CuAu-ordered GaAs₀.₅Sb₀.₅ (P-4m2, tetragonal)
functional: rSCAN
volume: 25.8 Å³ per atom

Ga₂AlB₃N₆ (R3, rhombohedral)
functional: rev-vdW-DF2
reciprocal of the direction-averaged inverse hole effective mass: 1.174 m₀

Al₂GeSiO₇ (Cm, monoclinic)
functional: SevenNet-l3i5 (machine-learned potential)
remark: without LO-TO splitting
highest phonon wavenumber at q = 0 (without LO–TO splitting): 1079 cm-1

FeZn (Pm-3m, cubic)
functional: r2SCAN meta-GGA
remark: doubtful; without LO-TO splitting
highest phonon wavenumber at q = 0 (without LO–TO splitting): 249 cm-1

ordered W₀.₅Mo₀.₅Se₂ (P-6m2, hexagonal), -1% equibiaxial strain in (0001)
functional: GW (G₀W₀@PBE)
calculated E_gap: 1.20 eV
experiment: W0.5Mo0.5Se2 (monolayer, P63/mmc): optical gap 1.57 eV (monolayer, 300 K, photoluminescence)

Ru2CoNiAl4 (Cmmm)
functional: SCAN
calculated E_gap: 0.00 eV

TiS (P6₃mc, hexagonal)
functional: r2SCAN meta-GGA
remark: doubtful: it includes the strain energy of another functional's geometry
energy per atom referenced to the R-3m structure: 354.3 meV/atom

Ga7As3Sb4 (Cm)
functional: PET-OMAD-S (machine-learned potential)
bulk modulus K: 53 GPa

Nb₃WO₈ (C2/m, monoclinic), uniaxial strain ∥ [010]: -0.75%
functional: DFT (PBEsol)
longest O–neighbour distance in the first coordination sphere: 2.076 Å
mean transverse normal strain: 0.207 %

InPbS (R-3m, rhombohedral), at 2 gigapascals
functional: DFT-LDA
volume: 25.8 Å³ per atom

WC-type NbN (P-6m2), +2.4% biaxial strain in the (10-10) plane
functional: DFT-LDA
N(E) within ~0.2 eV of E_F: 0.095 states/eV per atom

ordered In₁.₅Al₀.₅BN₃ (Cm, monoclinic), at 2.5 gigapascals
functional: r2SCAN meta-GGA
longest N–neighbour distance in the first coordination sphere: 1.870 Å
relative volume change: -1.459 %